{"compound": "orthorhombic RhCo", "space_group": "Imma", "method": "SevenNet-l3i5 (machine-learned potential)", "shear modulus (VRH average) [GPa]": 86.12, "E_Hill [GPa]": 223.2, "maximum phonon frequency at Γ (simulation cell) [cm-1]": 288.6, "total energy with respect to the R3̄m-ordered phase [meV/atom]": -8.606, "Poisson's ratio from the Hill-averaged bulk and shear moduli": 0.296, "polycrystalline longitudinal elastic wave velocity vl [km s⁻¹]": 5.258}
{"compound": "GaAl2As2Sb", "space_group": "P3m1", "method": "PET-OMat-S (machine-learned potential)", "shear modulus (VRH average) [GPa]": 32.81, "E_Hill [GPa]": 82.25, "elastic modulus C11 [GPa]": 102.7, "elastic modulus C12 [GPa]": 32.81, "elastic modulus C13 [GPa]": 28.08, "elastic modulus C33 [GPa]": 117.7}
{"compound": "tetragonal SnCSi₆", "space_group": "P4̄2m", "method": "MACE-MPA-0 (machine-learned potential)", "shear modulus (VRH average) [GPa]": 26.12, "E_Hill [GPa]": 70.11, "elastic modulus C11 [GPa]": 106.9, "elastic modulus C12 [GPa]": 71.16, "elastic modulus C13 [GPa]": 58.84, "elastic modulus C33 [GPa]": 84.67}
{"compound": "cubic ordered AlSb₀.₇₅As₀.₂₅", "space_group": "P4̄3m", "method": "MACE-MPA-0+D3(BJ) (machine-learned potential)", "shear modulus (VRH average) [GPa]": 27.26, "E_Hill [GPa]": 71.61, "elastic modulus C11 [GPa]": 87.68, "elastic modulus C12 [GPa]": 52.20, "elastic modulus C44 [GPa]": 36.36, "Poisson's ratio from the Hill-averaged bulk and shear moduli": 0.314}
{"compound": "monoclinic TiV₃O₈", "space_group": "P2/m", "method": "CHGNet 0.3.0 (machine-learned potential)", "shear modulus (VRH average) [GPa]": 60.54, "E_Hill [GPa]": 164.3, "Poisson's ratio from the Hill-averaged bulk and shear moduli": 0.357, "polycrystalline longitudinal elastic wave velocity vl [km s⁻¹]": 7.890, "polycrystalline transverse sound velocity [km s⁻¹]": 3.722, "Debye temperature from elastic constants [K]": 571.2}
{"compound": "tetragonal ordered Mg₀.₅Cd₀.₅Se", "space_group": "I4̄2d", "method": "DFT (PBEsol)", "shear modulus (VRH average) [GPa]": 14.87, "E_Hill [GPa]": 40.55, "elastic modulus C11 [GPa]": 60.04, "elastic modulus C12 [GPa]": 43.73, "elastic modulus C13 [GPa]": 43.93}
{"compound": "HfNbAlC", "space_group": "P-6m2", "method": "SevenNet-l3i5 (machine-learned potential)", "shear modulus (VRH average) [GPa]": 66.96, "E_Hill [GPa]": 173.6, "maximum phonon frequency at Γ (simulation cell) [cm-1]": 531.5, "total energy with respect to the P3̄m1-ordered phase [meV/atom]": -3.069, "Poisson's ratio from the Hill-averaged bulk and shear moduli": 0.297, "polycrystalline longitudinal elastic wave velocity vl [km s⁻¹]": 5.334}
{"compound": "cubic YGa₃N₄", "space_group": "Pm3̄m", "system": "lattice fixed to that of ScGa₃N₄", "method": "DFT (PBE)", "shear modulus (VRH average) [GPa]": 135.3, "E_Hill [GPa]": 345.7, "elastic modulus C11 [GPa]": 408.8, "elastic modulus C12 [GPa]": 183.3, "elastic modulus C44 [GPa]": 152.9, "polycrystalline transverse sound velocity [km s⁻¹]": 4.365}
{"compound": "Cu", "space_group": "Fm-3m", "method": "EAM (force field)", "shear modulus (VRH average) [GPa]": 47.98, "E_Hill [GPa]": 129.0, "elastic modulus C11 [GPa]": 170.0, "elastic modulus C12 [GPa]": 121.8, "elastic modulus C44 [GPa]": 75.83, "observed": "shear modulus = 45.5 GPa (polycrystal, 293 K), Young's modulus = 120 GPa (293 K, soft), C11 = 168 GPa (fcc, single crystal), C12 = 121 GPa (fcc, single crystal), C44 = 75.4 GPa (at room temperature, by averaging published measurements, on single crystals)"}
{"compound": "elemental silicon-I", "method": "r2SCAN+rVV10", "shear modulus (VRH average) [GPa]": 68.42, "E_Hill [GPa]": 166.9, "elastic modulus C11 [GPa]": 169.1, "elastic modulus C12 [GPa]": 64.06, "elastic modulus C44 [GPa]": 81.66, "observed": "shear modulus = 68.1 GPa (treated as isotropic solid), Young's modulus = 169 GPa (diamond, 298 K, in the (111) plane), C11 = 166 GPa (cubic, single crystal, 298 K), C12 = 63.9 GPa (cubic, single crystal, 298 K), C44 = 79.6 GPa (diamond, single crystal, pure)"}
{"compound": "spinel cadmium aluminum selenide", "method": "r2SCAN meta-GGA", "shear modulus (VRH average) [GPa]": 29.06, "E_Hill [GPa]": 76.83, "elastic modulus C11 [GPa]": 90.57, "elastic modulus C12 [GPa]": 62.60, "elastic modulus C44 [GPa]": 47.20}
{"compound": "rhombohedral ordered MgSe₀.₄Te₀.₆", "space_group": "R3̄m", "method": "PET-MAD-S 1.6 (machine-learned potential)", "shear modulus (VRH average) [GPa]": 35.68, "E_Hill [GPa]": 87.46, "elastic modulus C11 [GPa]": 99.07, "elastic modulus C12 [GPa]": 28.87, "elastic modulus C13 [GPa]": 29.66, "elastic modulus C33 [GPa]": 103.7}